At the PBEsol level, Ta(Ge) (site 2 of 2) in hexagonal FeGe (1 in every 18 substituted) shows an energy of substitution of 0.78 eV. According to r2SCAN, Cr5 Cs1 S8 [No. 12] (remark: not the ground state) has a cell length a of 18.09 Å, a lattice constant b of 3.515 Å, a length of lattice vector c of 8.857 Å and an angle between the a and c axes of the conventional cell of 105.0 °. In experiments on it, a = 17.915, b = 3.464, c = 8.732 Å (diffraction, on the paper's own axes). According to TM, a (112̄0)-oriented surface of Br3 Ca1 K1 [No. 148] (7.6 Å thick film) has a calculated direct gap Eg,dir of 4.455 eV. At the LDA level, a (100)-oriented surface of Ag1 S2 Y1 [No. 10] (6.5 Å thick film) shows an E_vac − E_VBM of 5.31 eV. According to WC, Al2 S1 Se1 Te1 [No. 9] has a heat of formation of -0.78 eV atom⁻¹. At the LDA level, Bi(Ga) in corundum-type Ga₂O₃ (1 in every 16 substituted) (remark: doubtful: it includes the strain energy of another functional's geometry) shows an energy of substitution of 3.65 eV. At the LDA level, Fe5 Si3 [No. 229] shows a magnetization M of 0.44 μB/atom. When Fe5 Si3 (D8_8 (Mn5Si3 type), P63/mcm) is measured, the saturation moment per atom is 0.606 μB (0 K). At the rev-vdW-DF2 level, Ge1 Sc1 Zr1 [No. 129] (remark: doubtful: it includes the strain energy of another functional's geometry) shows a heat of formation of -0.71 eV atom⁻¹. At the HSE06 level, V(Pd)⁰ in Fe1 Ni5 Pd2 [No. 139] (32-atom simulation cell, with respect to the elemental phases) (remark: doubtful: it includes the strain energy of another functional's geometry) shows a defect formation energy of 0.69 eV. At the rSCAN level, Ir2 Sb1 Sn1 Sr1 [No. 129] (remark: doubtful: it includes the strain energy of another functional's geometry) shows a heat of formation of -0.58 eV atom⁻¹. At the PBEsol level, Rh(Zn)⁰ in Pt2 Rh1 Zn4 [No. 139] (28-atom simulation cell, with respect to the elemental phases) shows a defect formation energy of 1.63 eV. According to PBEsol, S substituting for Sb (site 2 of 2) in Ga2PSb [P3m1] (1 in 8) has a calculated HOMO-LUMO gap of 0.000 eV. According to PBEsol, a (111) surface slab of C1 La6 Sb2 (thickness: approx. 12 Å, indexing: ordered cell, substitution: Sm for outermost La) has a calculated band gap of 0.00 eV. At the r2SCAN50 level, SnTaNbO6 [Cm] shows a calculated maximum gap around the Fermi energy of 5.945 eV and a calculated HOMO-LUMO gap of 5.945 eV. At the PBEsol level, Cd(Pb) (6-fold site) in O4 Pb3 [No. 135] (1 in every 12 substituted) (remark: doubtful: the moment doesn't fit the electron count, so bands are partly filled on this k-mesh) shows a total spin moment ms of the cell of 0.740 Bohr magnetons and a largest atomic spin magnetic moment of 0.074 Bohr magnetons. At the HSEsol level, the (100) surface of Fr2RbNbTe4 [I-42m] (13.8 Å film) (remark: doubtful: the cells may differ in a second way, such as a distortion that only some of them made, so their differences needn't come from the stated change) shows a calculated band gap of 1.76 eV. At the MS-B86bl level, S(Sb) in Al3 Ga1 N2 Sb2 [No. 35] (1 in every 8 substituted) shows a density of states N(E) averaged over approximately EF ± 0.4 eV of 0.222 states/eV per atom. At the r2SCAN+D3(BJ) level, V(N)⁰ (site 4 of 8) in Al3 In1 N4 [No. 6] (calculated in a cell of 32 atoms) shows a total spin moment ms of the cell of 1 Bohr magnetons and a largest atomic spin magnetic moment of 0.058 Bohr magnetons. At the r2SCAN level, Si1 Ta2 [No. 140] shows a cell length a of 6.172 Å, a length of lattice vector c of 5.044 Å, a D_calc of 13.48 g cm⁻³, a mean nearest-neighbour distance of 2.595 Å and a shortest interatomic contact of 2.522 Å. Experiment gives it a = 6.157 Å (tetragonal) and a density of 13.54 g/cm³ (tetragonal, X-ray density). At the HSE06 level, a neutral Ni interstitial in Ni5GaSe8 [I-4m2] (28-atom cell, from the pure elements) (remark: doubtful: it includes the strain energy of another functional's geometry) shows a defect formation energy of 0.43 eV. According to r2SCAN, a (112̄0)-oriented surface of F6 Fr1 Os1 [No. 148] (12.1 Å thick film) has a largest atomic spin magnetic moment of 1.674 Bohr magnetons. According to r2SCAN, a (001)-oriented surface of wilkmanite (Ni₃Se₄) [No. 12] (5.3 Å thick film) has an E_vac − EF of 5.42 eV. According to HSE06, the (100) surface of Sr2IrO3 [Immm] (3.6 Å film) has an E_vac − EF of 2.01 eV. According to HSE06, BaSrFe4Se8 [P4/m] (remark: not the ground state) has a calculated band gap of 0.00 eV.